Ru6CoAg [P4/mmm], Au_Co, 1/4 substitution; SOGGA (remark: doubtful: it includes the strain energy of another functional's geometry); substitution energy: 1.24 eV
SnGe10Si [P3m1], V_Si×, simulation box of 48 atoms; r2SCAN (remark: doubtful: a label or description may not fit the structure that was computed); mean outward shift of the defect site's first shell of neighbours: -0.519 Å; largest shift of a host atom: 1.807 Å
Ca2WO5 [C2], (001) surface, film thickness 16.1 Å; BLYP; ionization potential: 4.88 eV
SrPd3P [C2/m], Pd_Sr×, 30-atom supercell, elemental reference states; HSE06 (remark: doubtful: it includes the strain energy of another functional's geometry); formation energy: 3.53 eV
La6GeSe5 [C2/m], (010) surface, 12.8 Å film; r2SCAN; work function: 2.34 eV
CdI2 (cadmium iodide), nanosheet; optPBE-vdW; electron affinity: 4.10 eV
TeSeO4 [Ima2]; r2SCAN; volume: 15.6 Å³/atom [measured: TeSeO4 (P1): volume 15.14 Å³/atom (diffraction)]
CaZnO2 [Pnma]; DD-RSH-CAM; calculated widest gap near the Fermi level: 5.201 eV; calculated gap between filled and empty levels: 5.201 eV
calcite-type indium borate; mBJ; electron effective mass: 0.49 m_e
Y3Ir2AgIn3 [P-62m], (10-10) surface, film thickness 13.1 Å; PBEsol; calculated band gap: 0.00 eV
SrIr5Zn7 [C2], V_Zn× (next to 4 Ir, 1 Sr and 5 Zn), 26-atom supercell, elemental reference states; PET-OMAD-S (machine-learned potential); formation energy: 1.51 eV
Y4Ag [I4/mmm], (101) surface, film thickness 6.9 Å; r2SCAN; surface energy: 1.11 J/m2
MgPd4Sn2 [R-3m], (0001) surface, 21.7 Å film; LDA; work function: 4.67 eV
NiAuIn4 [P4/mmm], In_Au×, simulation box of 24 atoms; r2SCAN; mean outward shift of the defect site's first shell of neighbours: 0.097 Å; largest shift of a host atom: 0.098 Å
Nb3Cr [Fm-3m], (110) surface, 11.2 Å film; LDA; density of states within about 0.2 eV of the Fermi level: 1.239 states/eV per atom
BaPd2Al5 [Immm], (010) surface, film thickness 14.6 Å; HSE06; calculated band gap: 0.00 eV